monoclinic AlGa3InP5(010) slab (Cm), 5.9 Å film / HSE06 hybrid DFT / theoretical band gap: 1.2 eV
monoclinic As2BaP(001) slab (C2/m), 9.0 Å film / r2SCAN meta-GGA / ionization energy: 2.3 eV
Sc6NiGa5 (Cmmm), (010) surface, 20.8 Å film / HSE06 hybrid DFT / theoretical band gap: 0.0 eV
monoclinic MoS4Te2W2 (Cm), isolated sheet, 1 layer / HSE06+D3 / theoretical smallest direct gap: 2.089 eV
HfTaSe2Te2 (P2/m), sheet, 1 layer / r²SCAN+rVV10+SOC / theoretical band gap: 0.0 eV
rhombohedral I12NiSc7 (R-3), neutral I self-interstitial (I_i), 40-atom cell, from the pure elements / PET-OMat-S (machine-learned potential) / formation energy: 0.6 eV
TiIr2 (Cmmm) / GGA-PBEsol (remark: without LO-TO splitting) / highest zone-center phonon frequency: 311 cm-1
tetragonal AsCu2GaSe4 (I-42m) / PET-OMat-S (machine-learned potential) (remark: doubtful: the cell is unstable against strain in DFT) / bulk modulus: 58 GPa
monoclinic AgMg6Pt5 (P2/m) / BLYP / density of states within about 0.4 eV of the Fermi level: 0.251 states/eV per atom
tetragonal CoCuPt2(110) slab (P4/mmm), 7.6 Å film / HSE06 hybrid DFT / theoretical band gap: 0.0 eV
MgNaO2Rb, (001)-cut slab, about 9 Å thick (on the ordered crystal's own axes) / MVS / electron affinity: 1.1 eV
cubic potassium copper fluoride (Pm-3m), neutral F-site vacancy (VF), 40-atom cell, from the pure elements / r2SCAN meta-GGA / formation energy: 3.2 eV
cubic CaCu4In (F-43m), neutral Cu-site vacancy (VCu), 24-atom cell / HSE06 hybrid DFT / density of states within about 0.4 eV of the Fermi level: 0.323 states/eV per atom
monoclinic BeCdS4Zn2 (Cm), P at the S position (PS) (site 1 of 8), 1 in 16 / HSE06 hybrid DFT (remark: doubtful) / theoretical widest gap near the Fermi level: 2.358 eV / net spin moment of the cell: 0.000 μB / largest spin moment on one atom: 0.000 μB
tetragonal Al3La2Zn5 (P-4m2) / GGA-PBEsol / density of states within about 0.4 eV of the Fermi level: 0.438 states/eV per atom
monoclinic MoN6Ta2W3 (Cm), neutral N-site vacancy (VN) (next to 1 Ta and 5 W), 36-atom cell, from the pure elements / HSE06 hybrid DFT (remark: doubtful: it includes the strain energy of another functional's geometry) / formation energy: -0.2 eV
Pt3PdNi7 (P1), neutral Pt vacancy (site 2 of 3), 33-atom cell, from the pure elements / GGA-PBEsol / formation energy: 1.8 eV
monoclinic BiInSb2Se6 (Cm) / HSE06+D3 (remark: doubtful) / hole mass (harmonic mean over directions): 0.712 m_e
cubic CoH6LaSr (F-43m), neutral La self-interstitial (La_i), 36-atom cell, from the pure elements / MACE-MPA-0 (machine-learned potential) / formation energy: 4.2 eV
hexagonal MoNi3Pt3 (P6_3/m), Co at the Ni position (CoNi), 1 in 12 / r2SCAN meta-GGA / lattice constant a: 7.058 Å / lattice constant c: 4.319 Å / mean distance from the doped site to its 12 nearest neighbours: 2.638 Å / change in volume per atom: 0.220 %
trigonal GePdPt(11-20) slab (P3m1), 6.1 Å film / v2-sregTM / density of states within about 0.2 eV of the Fermi level: 0.587 states/eV per atom
orthorhombic SSeW (Pnnm), isolated sheet, 2 layers / sX-LDA / theoretical band gap: 1.6 eV; vs experiment: SSeW (P3m1): optical gap 1.84 eV (film, 1 layer, photoluminescence band centre)
orthorhombic Ag3AuLa3 (Imm2) / vdW-DF-cx / density of states within about 0.2 eV of the Fermi level: 0.931 states/eV per atom
tetragonal Ge2Ir2La(100) slab (P4/nmm), 4.3 Å film / DFT-LDA / work function: 4.3 eV
tetragonal CuPt2W(110) slab (P4/mmm), 7.8 Å film / GGA-PBEsol / density of states within about 0.2 eV of the Fermi level: 0.693 states/eV per atom
tetragonal Cl2CsK4O2Rb (P4/m) / r²SCAN-L / formation energy: -1.5 eV/atom
monoclinic AuSr2Zn5 (P2_1/m), Pt at the Au position (PtAu), 1 in 4 / BEEF-vdW (remark: doubtful: it includes the strain energy of another functional's geometry) / substitution energy: -0.3 eV
cubic AlIrMgRh(110) slab (F-43m), 4.3 Å film / r²SCAN+SOC / work function: 4.4 eV
hexagonal Al3AuPt2Zr3(10-10) slab (P-62m), 17.7 Å film / HSE06 hybrid DFT (remark: doubtful: it includes the strain energy of another functional's geometry) / surface energy: 2.1 J/m2
orthorhombic Ge4ScZr(010) slab (Amm2), 5.7 Å film / r2SCAN meta-GGA / density of states within about 0.2 eV of the Fermi level: 0.709 states/eV per atom
rhombohedral HfO6PbSc2 (R3), Mn at the Sc position (MnSc) (site 2 of 2), 1 in 8 / GGA-PBEsol / net spin moment of the cell: 4 μB / largest spin moment on one atom: 3.335 μB
orthorhombic silica (Ibam), Cd at the Si position (CdSi) (site 2 of 2), 8.33% Cd / HSE06 hybrid DFT / theoretical widest gap near the Fermi level: 4.648 eV / theoretical gap between filled and empty levels: 1.149 eV / net spin moment of the cell: 2 μB / largest spin moment on one atom: 0.525 μB; vs experiment: undoped SiO2 (quartz, P3121): band gap 9.0 eV (approximate)